DFT results

| formula | symmetry | case | functional | remark | result | experiment |
|---|---|---|---|---|---|---|
| Sr2CaF6 | Immm | +2.4% biaxial strain in the (001) plane | PET-MAD-S 1.6 (machine-learned potential) | - | strain energy 6.598 meV per atom; mean in-plane stress σ∥ (positive = tensile) 2.810 GPa | - |
| MgGa2GeN4 | Pmm2 | +2% biaxial strain in the (001) plane | PET-MAD-S 1.6 (machine-learned potential) | without LO-TO splitting | maximum zone-center phonon frequency (no LO-TO splitting) 760 cm^-1 | - |
| orthorhombic MoPt2Si3 | Pmc21 | - | LDA | - | cell volume per atom 14.4 Å³/atom | volume 14.57 Å³/atom (293 K, diffraction) |
| cubic MnCoNiGe | F-43m | - | SevenNet-l3i5 (machine-learned potential) | - | cell volume per atom 11.9 Å³/atom | - |
| trigonal ditantalum silicide (Ta2Si) | P-3m1 | - | PBEsol | - | heat of formation -0.01 eV per atom | Ta2Si (I4/mcm): formation enthalpy -127 kJ/mol (298 K) |
| tetragonal TiTaC2 | P4/mmm | - | r2SCAN | - | cell volume per atom 10.7 Å³/atom | - |
| orthorhombic HfTi2NbN4 | Pmm2 | - | PBE | - | cell volume per atom 10.5 Å³/atom | - |
| rhombohedral MoMn3Ge4 | R3 | - | MACE-MPA-0 (machine-learned potential) | without LO-TO splitting | maximum zone-center phonon frequency (no LO-TO splitting) 241 cm^-1 | - |
| trigonal Al5GaN4As2 | P31m | - | PBEsol | - | cell volume per atom 14.0 Å³/atom | - |
| CuPt-ordered In2PAs | - | +1% uniaxial strain parallel to [0001] | PBE0 | - | calculated Eg (direct) 1.181 eV | - |
| tetragonal WCrO6 | P4/mmm | - | r2SCAN | doubtful | maximum spin magnetic moment on a single atom 0.525 μ_B | - |
| Hf6AlC7 | R-3m | - | SevenNet-0 (machine-learned potential) | - | elastic stiffness coefficient c44 139.6 GPa; Hill-averaged Poisson ratio 0.263; vL (polycrystal) 6.088 km s⁻¹; transverse acoustic velocity vT in polycrystalline form 3.451 km s⁻¹; Debye temperature from elastic constants 496.0 K | - |
| trigonal lanthanum yttrium oxide (LaYO3) | P3m1 | - | PBE | - | heat of formation -3.43 eV per atom | - |
| tungstenite (tungsten disulfide) | P63/mmc | - | PBEsol | - | calculated Eg (direct) 1.747 eV | smallest direct gap 1.97 eV (roughly, as the A exciton's energy, at an unstated temperature, by spectroscopic ellipsometry, on exfoliated multilayer flakes) |
| γ-Cu3Sn | Fm-3m | at 3 GPa | PET-OMat-S (machine-learned potential) | - | enthalpy with the Pmmn phase taken as zero 61.10 meV per atom | - |
| ScVMo2 | P2/m | - | PBEsol | - | DOS near EF (about ±0.2 eV) 1.004 states/eV per atom; average Fermi velocity 3.812 10⁵ m/s; Voigt–Reuss–Hill shear modulus 51.72 GPa; E_VRH 141.2 GPa; Hill-averaged Poisson ratio 0.365; vL (polycrystal) 5.643 km s⁻¹ | - |
| AlB3N4 | P-4m2 | - | r2SCAN | - | me* 0.46 m_0 | - |
| chalcopyrite copper gallium diselenide | - | - | PBE | without LO-TO splitting | maximum zone-center phonon frequency (no LO-TO splitting) 230 cm^-1 | highest zone-centre phonon 257 cm⁻¹ (polarised infrared reflectivity) |
| trigonal MgZnTe2 | P3m1 | - | r2SCAN+D3(BJ) | - | cell volume per atom 30.6 Å³/atom | - |
| orthorhombic InAl | Cmmm | - | PET-OMAD-S (machine-learned potential) | - | cell volume per atom 21.5 Å³/atom | - |
| tetragonal CdZnO2 | P4mm | in the unit cell of CdSnO2 | HSE06 | - | calculated Eg 0.00 eV | - |
| cubic Ru2NiAl | Fm-3m | - | SevenNet-l3i5 (machine-learned potential) | - | cell volume per atom 13.0 Å³/atom | - |
| orthorhombic Hf2ZrTiO8 | Cmmm | biaxial ε∥ = -2.4%, (010) plane | PBEsol | - | strain energy 26.90 meV per atom; mean in-plane stress σ∥ (positive = tensile) -15.44 GPa | - |
| zinc-blende indium phosphide | F-43m | +1.5% uniaxial strain parallel to [110] | PET-MAD-S 1.6 (machine-learned potential) | - | cell volume per atom 25.9 Å³/atom | unstrained InP (F-43m): volume 25.03 Å³/atom (diffraction) |